r2SCAN run on Zn4S2SeTe in Pm, -1.6% uniaxial strain along [100] finished: low-frequency dielectric constant = 9.3
r2SCAN run on Ca2ThTeS3 in Amm2, No. 38 finished: low-frequency dielectric constant = 12.4
PBEsol run on magnesium cadmium sulfide MgCdS2 in P-4m2, No. 115 finished: low-frequency dielectric constant = 7.9
PBEsol run on KLiZnO2 in P3m1 finished: low-frequency dielectric constant = 9.6
r2SCAN+D4 run on Rb2K3AgO2Te in Pmm2, No. 25 finished: low-frequency dielectric constant = 6.9
r2SCAN run on strontium aluminate in Pnma, No. 62, under 2.5 GPa finished: low-frequency dielectric constant = 11.9
r2SCAN run on OsSi4P4 in P1, No. 1, [010] axis strained uniaxially by +3% finished: low-frequency dielectric constant = 16.3
PBEsol run on BeCdSe2 in Cm, at 1 GPa finished: low-frequency dielectric constant = 9.9
r2SCAN run on tetragonal silver gallium sulfide, +1.5% [001] uniaxial strain, lateral dimensions fixed finished: low-frequency dielectric constant = 9.2; vs experiment: unstrained AgGaS2 (I-42d): static permittivity 8.41 (average over crystal directions)
PBEsol run on rubidium lithium bromide RbLiBr2 in Immm, No. 71, under 3 GPa finished: low-frequency dielectric constant = 5.8
PBEsol run on K2GeSeTe in P21/m, No. 11 (remark: doubtful) finished: low-frequency dielectric constant = 12.9
PBEsol run on zinc-blende AlAs in F-43m, +2% biaxial strain in the (111) plane, other dimensions held finished: low-frequency dielectric constant = 12.0; vs experiment: unstrained AlAs (zincblende, F-43m): static permittivity 10.06
SG4 run on potassium copper carbide KCuC2 in P4/mmm, No. 123 finished: low-frequency dielectric constant = 6.7
r2SCAN run on HfTiN2O in I4mm, +1.6% biaxial strain in the (110) plane finished: low-frequency dielectric constant = 26.2
PBEsol run on K2Li4LaAcAs4 in C2/m (remark: doubtful) finished: low-frequency dielectric constant = 20.6
PBEsol run on HgAl2SeTe3 in P1, No. 1 (remark: doubtful) finished: low-frequency dielectric constant = 12.9
r2SCAN run on BaGa2Se2Te2 in Cccm finished: low-frequency dielectric constant = 10.5
PBEsol run on KNaZnTe2 in I-4m2 (remark: doubtful) finished: low-frequency dielectric constant = 19.6
PBEsol run on beryllium mercury sulfide BeHgS2 in Cm, No. 8, (001) biaxial strain, ε∥ = +1.5%, ε⊥ = 0 (remark: doubtful) finished: low-frequency dielectric constant = 14.5
PBEsol run on BaSr5Si2O10 in Fmm2, No. 42 finished: low-frequency dielectric constant = 32.4
r2SCAN run on calcium lead gallium oxide Ca3PbGa4O10 in P1, No. 1 finished: low-frequency dielectric constant = 22.4
PBEsol run on strontium hafnium tin oxide Sr2HfSnO6 in C2/m, No. 12, in the unit cell of Sr2TiSnO6 finished: low-frequency dielectric constant = 18.3
r2SCAN+D3(BJ)-ATM run on Rb3K3OTe2 in Fmm2, No. 42 finished: low-frequency dielectric constant = 8.6
PBEsol run on barium strontium chloride BaSr3Cl8 in Pm-3m, No. 221 finished: low-frequency dielectric constant = 7.9
PBEsol run on Ba2HgO2Br2 in C2/m, No. 12 finished: low-frequency dielectric constant = 10.6
PBEsol run on Rb2MgSiSe4 in I-42m finished: low-frequency dielectric constant = 7.9
r2SCAN run on sodium scandium lead oxide NaScPb2O6 in R3, No. 146, (10-10) biaxial strain, ε∥ = +1%, ε⊥ = 0 finished: low-frequency dielectric constant = 15.9
PBEsol run on Mg5ZnS3Se3 in R3, No. 146 finished: low-frequency dielectric constant = 7.6
r2SCAN run on Ba2LaSbO6 in R-3 finished: low-frequency dielectric constant = 22.5; vs experiment: static permittivity 15.8 (polycrystal, resonant modes of a filled microwave cavity)
PBEsol run on In2Ga2Se3S in Pm, No. 6 (remark: doubtful) finished: low-frequency dielectric constant = 17.5
r2SCAN run on magnesium orthogermanate in Imma, No. 74, under 4 GPa finished: low-frequency dielectric constant = 7.8
r2SCAN run on zinc cyanamide in R-3m, No. 166 finished: low-frequency dielectric constant = 16.2